First-principles data

CaSiTeO6 in P312; HSE; net magnetic moment μ 0.00 Bohr magnetons per atom
(10-1)-oriented Zr2CoAs surface in P21/m; r²SCAN; workfunction 3.15 eV
anatase-type ZrO2; evGW0 from r2SCAN; Eg^dir (evGW₀) 6.67 eV; vs experimental value: ZrO2 (monoclinic, P21/c): smallest direct gap 5.3 eV (electron energy loss spectroscopy)
SrZrF6 in Cmme; r²SCAN; cell volume per atom 13.8 Å³ per atom
Pd7In5 in C2/m, (001) surface; r²SCAN; Ead of O using r²SCAN 1.054 eV; r2SCAN-calculated adsorption energy E_ads for OOH 3.53 eV; r2SCAN adsorption energy of O relative to that of OOH -2.48 eV
(210)-oriented ErMnGe surface in Pnma; r²SCAN (remark: on (210), with the saddle 0.01 eV below the gas); energy barrier for dissociating gaseous NH3 on the surface (r²SCAN) 0.00 eV
In2GaP3 in I-4m2; the study of doping limits (r2SCAN, against HSE06's band edges); n-type doping limit below the conduction band minimum -0.54 eV; p-type pinning energy relative to the VBM -0.55 eV
ZnNiGeO4 in P4122; r2SCAN+U; bulk modulus K 193 GPa